First-principles data

Within PBEsol, In2Te3 in R-3c (on the lattice of Sc2Te3) is found to have a calculated band gap of 0.00 eV. In experiments on unstrained In2Te3 (F-43m), the band gap is 1.04 eV (298 K, indirect).

Within HSE12s, VSi in #198 is found to have a calculated band gap of 0.00 eV.

Within M06-SX, HfZrS3Te in P3m1 is found to have a calculated band gap of 0.00 eV.

Within HISS, Mg2Hg2S3Se in #160 (-3% (11-20) biaxial strain, out-of-plane dimension fixed) is found to have a calculated band gap of 1.59 eV.

Within HSE06, InAlAsSb in #25 ((100)-plane biaxial strain: -2.4%) is found to have a calculated band gap of 1.04 eV.

Nb5V in Cmmm was studied in r2SCAN+rVV10, where its calculated band gap equals 0.00 eV.

Ga2Al5P4Bi3 in #160 was studied in HISS, where its calculated band gap equals 0.00 eV.

Sr2FeCuO6 in #148 (using the Sr2FeAuO6 cell parameters) was studied in PBEsol, where its calculated band gap equals 0.00 eV.

Within rSCAN, Ta4Nb5 in #164 (using the Ta4W5 cell parameters) is found to have a calculated band gap of 0.00 eV.

hcp iron (+1.5% (11-20) biaxial strain, out-of-plane dimension fixed) was studied in PBEsol, where its calculated band gap equals 0.00 eV. As measured, unstrained Fe (Im-3m) has a band gap of 0 eV (a metal, no gap).

Within MS-PBEl, CaPtSiN in #129 is found to have a calculated band gap of 0.00 eV.

Within HSE06, wurtzite GaN in P63mc is found to have a calculated band gap of 3.19 eV. Experiment gives it a band gap of 3.45 eV (hexagonal).

Within HSE06, magnesium hexafluorotitanate (MgTiF6) in #225 is found to have a calculated band gap of 6.94 eV.

NaRuO3 in #167 was studied in HSE06 (remark: doubtful), where its calculated band gap equals 1.51 eV.

Within evGW@r2SCAN, ZnInGaTe4 in I-4 is found to have a calculated band gap of 2.21 eV.

Within HISS+SOC, potassium diiodoaurate (KAuI2) in #194 is found to have a calculated band gap of 4.19 eV.